| compound | symmetry | system | functional | remark | volume [A^3/atom] | experiment |
|---|---|---|---|---|---|---|
| YScLu4Ta2O14 | C2/m, #12 | - | hybrid DFT (HSE06) | - | 12.6 | - |
| Ti2NiAl8 | P4/mmm | - | EAM (force field) | - | 17.2 | - |
| ordered Sn0.25Si0.75 | P-6m2, #187 | +0.5% [0001] uniaxial strain | DFT-PBEsol | - | 23.3 | - |
| InAlMo2O8 | P-3m1, #164 | under biaxial strain of +1% in the (0001) plane | PET-OMAD-S (machine-learned potential) | - | 16.2 | - |
| SnGe3Se4 | Cm | - | DFT (LDA) | - | 26.9 | - |
| As3PTe6 | Cm, #8 | - | rVV10 | - | 30.0 | - |
| SrZn2GaGe | I4mm | - | MS-PBEl | - | 20.4 | - |
| Ba8Si3GeO16 | Pm, #6 | - | rigid-ion Morse (force field) | - | 16.8 | - |
| Y2S3 | Fddd, #70 | - | DFT (r2SCAN) | - | 26.1 | Y2S3 (P21/m): volume 23.57 Å³/atom (293 K, diffraction) |
| ordered Sn0.5Ge0.4Si0.1 | Imm2, #44 | - | N12 | - | 28.2 | - |
| Sb2O2Te | I4/mmm, #139 | - | DFT (r2SCAN) | - | 18.7 | - |
| Pb2CdSSe2 | Imm2, #44 | - | vdW-DF | - | 28.5 | - |
| CaV2O6 | C2/m, #12 | -1% [001] uniaxial strain | DFT (r2SCAN) | doubtful: two programs disagree under PBEsol | 14.1 | - |
| Ca4Cu2SbAsBi2 | Cm, #8 | - | PET-MAD-S 1.6 (machine-learned potential) | - | 26.5 | - |
| trigonal Se | - | - | rVV10 | doubtful: it relaxed to a cell whose proportions differ from the given one's by over 8% | 26.8 | volume 26.10 Å³/atom (diffraction) |
| Ag2HgSiSe4 | Pmn2_1, #31 | - | DFT (r2SCAN) | - | 25.8 | - |
| CaIr2SiGe | I4mm, #107 | - | DFT-PBEsol | - | 17.0 | - |
| RbKScF5 | Pmmm, #47 | - | PET-MAD-S 1.6 (machine-learned potential) | - | 19.2 | - |
| ordered CdS0.8Se0.2 | R3m, #160 | at p = 6 GPa | Stillinger-Weber (force field) | - | 23.2 | - |
| NaSbSe2 | R-3m, #166 | - | DFT (r2SCAN) | - | 25.8 | - |
| AuAgIn4 | P4/mmm | - | r2SCAN+SOC | - | 23.7 | - |
| Li2AlGaI8 | C2 | - | PET-OMat-S (machine-learned potential) | - | 44.9 | - |
| Ca2FeO3 | Immm, #71 | - | SevenNet-0 (machine-learned potential) | not the ground state | 12.9 | - |
| CsRb5C2O6F2 | Pm, #6 | - | hybrid DFT (HSE06) | - | 20.0 | - |
| ordered Sc0.25Al0.75N | R3m, #160 | under biaxial strain of +1.5% in the (0001) plane | PET-MAD-S 1.6 (machine-learned potential) | - | 11.7 | - |
| Ca2La4Sn2ON | I4/mmm | - | WC | - | 24.7 | - |
| Co2HfSi2 | I4/mmm, #139 | under biaxial strain of -1% in the (110) plane | DFT-PBEsol | - | 12.8 | - |
| TaWGeSi3 | P4mm, #99 | - | WC | - | 14.4 | - |
| Rb2HfI6 | R-3, #148 | - | r2SCAN+D3(BJ) | - | 42.3 | - |
| Ge5SSeTe3 | Cm, #8 | under biaxial strain of -1% in the (001) plane | PET-OMAD-S (machine-learned potential) | - | 23.9 | - |
| TaVNi6 | Cmmm, #65 | - | DFT (r2SCAN) | - | 11.5 | - |
| BaSiSe3 | C2/m, #12 | - | MACE-MPA-0+D3(BJ) (machine-learned potential) | - | 29.0 | - |